r²SCAN run on HfTa₅Mo₆ (Immm), neutral O interstitial, cell size N_atoms = 24 finished: density of states within about 0.4 eV of the Fermi energy = 0.716 states/eV per atom
HSEsol run on stannic sulfide (R-3m), B at the Sn position (site 1 of 2), 1 in every 12 substituted finished: calculated largest gap near EF = 1.236 eV, calculated energy separation between the highest filled and lowest empty states = 1.236 eV, total magnetic moment per cell = 1 μB, highest spin magnetic moment among all atomic sites = 0.396 μB; vs measured: undoped SnS2 (P-3m1): band gap 2.28 eV (single crystal, XPS and inverse photoemission)
LAK run on OsGa₂ (Fddd) finished: calculated smallest direct gap = 1.167 eV
r²SCAN run on TiTa3Mo4 (P4/mmm), neutral Mo-on-Ti antisite, 32-atom cell finished: density of states within about 0.4 eV of the Fermi energy = 0.882 states/eV per atom
LDA run on Ag₃In₅Sn (Cm) finished: density of states within about 0.4 eV of the Fermi energy = 0.401 states/eV per atom
PBEsol run on HfMoCN (P31m), Cr at the Mo position (6-fold site), dopant: Cr, 11.1% finished: density of states within about 0.4 eV of the Fermi energy = 0.442 states/eV per atom
optPBE-vdW run on (001) cerium monoantimonide surface (Fm-3m), 6.3 Å thick film finished: magnetic moment per atom = 0.48 Bohr magnetons per atom
PBEsol run on potassium hexabromoiridate (C2/m) finished: mean atomic volume = 29.2 Å³/atom
r²SCAN run on Ti₆CSb₂ (P-62m), B at the C position, 1 in every 6 substituted finished: unit-cell parameter a = 6.977 Å, c = 3.466 Å, average distance from the impurity site to the 9 nearest atoms = 2.450 Å, volumetric strain based on volume per atom = 0.519 %
HSE06 run on Hf₄N₅ (I4/m) finished: density of states within about 0.4 eV of the Fermi energy = 0.154 states/eV per atom
OFR2 run on Ga₄N₃P (R3m) finished: density of states within about 0.4 eV of the Fermi energy = 0.055 states/eV per atom
OFR2 run on PbRu2O6 (P-31m), neutral Kr interstitial, 27-atom cell finished: calculated energy separation between the highest filled and lowest empty states = 0.000 eV
r²SCAN run on SrCo₃Ge₂ (P6/mmm), Pd at the Co position, 1 in every 18 substituted finished: unit-cell parameter a = 5.487 Å, c = 3.544 Å, average distance from the impurity site to the 4 nearest atoms = 2.492 Å, volumetric strain based on volume per atom = 1.172 %
PET-MAD-S 1.6 (machine-learned potential) run on Ra₂YMoO₆ (Fm-3m) finished: mean atomic volume = 15.4 Å³/atom
r2SCAN+rVV10 run on Sc₂MnTeO₈ (Cmmm), Se at the Te position, 1 in every 4 substituted finished: substitutional energy = 2.81 eV
HSE06 run on corundum-type diindium trisulfide, Ga at the In position, 1 in every 12 substituted finished: calculated largest gap near EF = 1.429 eV, calculated energy separation between the highest filled and lowest empty states = 1.429 eV; vs measured: undoped In2S3 (β, I41/amd): band gap 2.1 eV (indirect)
SG4 run on MgRh₆SiAs₃ (P-6m2), neutral Si on the As site, cell size N_atoms = 33 finished: density of states within about 0.4 eV of the Fermi energy = 0.454 states/eV per atom
LDA run on (111) Ni₃Sb surface (Pm-3m), 6.4 Å thick film (remark: doubtful: the average over energy may be far from the value at the Fermi level itself, and can even change the other way) finished: density of states within about 0.2 eV of the Fermi energy = 0.763 states/eV per atom
r²SCAN run on La₃AuAl₃ (C2/m), neutral vacancy on the La sublattice (next to 6 Al, 2 Au and 3 La), supercell size: 42 atoms, reference: pure elements (remark: doubtful: it includes the strain energy of another functional's geometry) finished: formation energy E_f = 1.91 eV
SG4 run on BaYCu₂Ge₂ (P-3m1), Ca at the Ba position, 1 in every 4 substituted finished: density of states within about 0.4 eV of the Fermi energy = 0.412 states/eV per atom
vdW-DF3-opt1 run on ordered Si₀.₅Ge₀.₁₂₅Sn₀.₃₇₅ (Pmm2), neutral vacancy on the Ge sublattice, cell size N_atoms = 32 finished: density of states within about 0.4 eV of the Fermi energy = 0.215 states/eV per atom
LDA run on TlSnBr₃ (R3c), Hg at the Tl position, 1 in every 6 substituted (remark: doubtful) finished: total magnetic moment per cell = 0.271 μB, highest spin magnetic moment among all atomic sites = 0.026 μB
r²SCAN run on K₂MnH₆ (Fm-3m) finished: highest spin magnetic moment among all atomic sites = 2.568 μB
PBEsol run on BaMgPF (P4/nmm) finished: calculated largest gap near EF = 1.682 eV, calculated energy separation between the highest filled and lowest empty states = 1.682 eV